Q: What does DFT (PBE) give for LuGa3 [Pm-3m]?
A: The volume is 18.8 Å³/atom.
As measured, it has a volume of 18.11 Å³/atom (diffraction).

Task: estimate the DFT (PBEsol) result for BaAlBO3F2 [P-62c].
Answer: volume 11.9 Å³/atom
When BaAlBO3F2 (P63/m) is measured, the volume is 12.12 Å³/atom (diffraction).

Task: estimate the DFT-LDA result for NiSBr [Pmmn].
Answer: volume 18.9 Å³/atom

Task: estimate the Stillinger-Weber (force field) result for ordered Zn0.5Hg0.5Se0.5Te0.5 [Pmm2] (under biaxial strain of +3% in the (001) plane).
Answer: volume 28.7 Å³/atom

Task: estimate the SCAN result for ZrGeO4 [I-4m2].
Answer: volume 12.4 Å³/atom
Experimentally, ZrGeO4 (I41/a) has a volume of 10.41 Å³/atom (diffraction).

Q: What does GFN1-xTB (tight binding) give for ordered Ge0.625Si0.375 [P3m1] (-2.4% strain applied along the [0001] axis)?
A: The volume is 23.1 Å³/atom.

Task: estimate the PET-OMat-S (machine-learned potential) result for Ag3In4 [I4/mmm] (under biaxial strain of -1.5% in the (001) plane).
Answer: volume 21.7 Å³/atom

Task: estimate the DFT (PBE) result for InGa3Al2N6 [P3m1] (under biaxial strain of +2.4% in the (0001) plane).
Answer: volume 12.5 Å³/atom

Task: estimate the PET-OMat-S (machine-learned potential) result for alpha-NiS.
Answer: volume 13.3 Å³/atom
In experiments on it, the volume is 13.60 Å³/atom (diffraction).

Task: estimate the PET-MAD-S 1.6+D3(BJ) (machine-learned potential) result for ordered In0.5Ga0.5P0.5As0.5 [Pmm2] (under biaxial strain of +0.5% in the (100) plane).
Answer: volume 24.0 Å³/atom

Q: What does DFT (PBE) give for GaAlN2 [P3m1] (-2.4% biaxial strain in the (10-10) plane)?
A: The volume is 10.9 Å³/atom.

Task: estimate the rev-vdW-DF2 result for Cu2CdPbS4 [P4mm].
Answer: volume 21.4 Å³/atom